We ran DFT-PBEsol on InTaTe4 (#13) (remark: without LO-TO splitting) and found that its top optical phonon is 168 cm-1.

When VPdAl2 (#123) is calculated with HISS (remark: without LO-TO splitting), the top optical phonon is 377 cm-1.

When ordered In0.6Al0.4As0.2Sb0.8 (#160) (at 3 GPa) is calculated with DFT-PBEsol (remark: without LO-TO splitting), the top optical phonon is 365 cm-1.

When AlSn3C3N (#6) is calculated with hybrid DFT (HSE06) (remark: without LO-TO splitting), the top optical phonon is 726 cm-1.

When ordered ZnGa0.5Al0.5 (#12) is calculated with DFT (r2SCAN) (remark: without LO-TO splitting), the top optical phonon is 269 cm-1.

We ran PET-OMAD-S (machine-learned potential) on VCoGe (#194) (-2.4% biaxial strain in the (0001) plane, other dimensions held) (remark: without LO-TO splitting) and found that its top optical phonon is 340 cm-1.

When CsAlSeS (#40) (-0.5% uniaxial strain along [001]) is calculated with DFT-PBEsol (remark: without LO-TO splitting), the top optical phonon is 493 cm-1.

When titania(B) is calculated with PET-OMAD-S (machine-learned potential) (remark: without LO-TO splitting), the top optical phonon is 825 cm-1. In the lab, TiO2 (C2/m) shows a highest zone-centre phonon of 857 cm⁻¹ (nanostructure, Raman spectroscopy).